{"compound": "CsHgInF6", "space_group": "P312", "method": "OFR2", "volume [Å³/atom]": 21}
{"compound": "TiVO3", "space_group": "R3c", "method": "DFT-PBEsol", "volume [Å³/atom]": 10}
{"compound": "KCuBi2O2Se2", "space_group": "P-4m2", "method": "LAK", "volume [Å³/atom]": 21}
{"compound": "C4H12Br6O4Ta2", "space_group": "P-1", "system": "-3% biaxial strain in the (001) plane", "observed": "unstrained C4H12Br6O4Ta2 (P-1): volume = 14.38 Å³/atom (100 K, diffraction)", "method": "HSE06+D3", "volume [Å³/atom]": 15}
{"compound": "NbCd3", "space_group": "Pm-3m", "observed": "volume = 18.72 Å³/atom (diffraction)", "method": "MS0", "volume [Å³/atom]": 19}
{"compound": "C20H18", "space_group": "C2", "observed": "volume = 9.16 Å³/atom (130 K, diffraction)", "method": "r2SCAN+rVV10", "volume [Å³/atom]": 9}
{"compound": "Cd3Ni4Si", "space_group": "P4/mmm", "system": "at 9 GPa", "method": "DFT-PBEsol", "volume [Å³/atom]": 13}
{"compound": "HfWO4", "space_group": "I-4m2", "method": "DFT-PBEsol", "volume [Å³/atom]": 12}
{"compound": "HfAuGeSi", "space_group": "P4/nmm", "method": "DFT-PBEsol", "volume [Å³/atom]": 17}
{"compound": "Ag3Pd3Sn2", "space_group": "R3m", "method": "LAK", "volume [Å³/atom]": 19}
{"compound": "Zr2IrGa3", "space_group": "R-3m", "method": "DFT-r2SCAN", "volume [Å³/atom]": 17}
{"compound": "Kr", "space_group": "Im-3m", "system": "at 2 GPa", "method": "optB86b-vdW", "volume [Å³/atom]": 36}
{"compound": "V2GaC", "space_group": "P63/mmc", "system": "-1% equibiaxial strain in (0001)", "method": "HSE12", "volume [Å³/atom]": 11}
{"compound": "RbAgSiCl6", "space_group": "P312", "method": "PBEsol+D3(BJ)", "volume [Å³/atom]": 27}
{"compound": "Ge7SiC8", "space_group": "R3m", "system": "at 1.5 GPa", "method": "r2SCAN+rVV10", "volume [Å³/atom]": 12}
{"compound": "RbKNaAs", "space_group": "P63mc", "method": "PET-MAD-S 1.6 (machine-learned potential)", "volume [Å³/atom]": 34}
{"compound": "CaNiO3", "space_group": "P63mc", "method": "DFT-r2SCAN", "volume [Å³/atom]": 11}
{"compound": "B7N3P3As", "space_group": "Imm2", "system": "[001] axis strained uniaxially by +0.8%", "method": "DFT-r2SCAN", "volume [Å³/atom]": 9}
{"compound": "Cs2LiLuI6", "space_group": "Fm-3m", "method": "DFT-PBEsol", "volume [Å³/atom]": 40}
{"compound": "C6H9BF3NO", "space_group": "P21/c", "observed": "volume = 9.22 Å³/atom (98 K, diffraction)", "method": "HSE06+D3(BJ)", "volume [Å³/atom]": 9}
{"compound": "BaMgPb", "space_group": "P4/nmm", "method": "rVV10", "volume [Å³/atom]": 35}
{"compound": "VHfS4", "space_group": "I-4", "system": "no spin", "method": "DFT-PBEsol", "volume [Å³/atom]": 23}
{"compound": "LiLuRhSb", "space_group": "F-43m", "method": "DFT-PBEsol", "volume [Å³/atom]": 17}
{"compound": "Hf3Mo2Se9Te", "space_group": "P3m1", "system": "at 1 GPa", "method": "r2SCAN+rVV10", "volume [Å³/atom]": 23}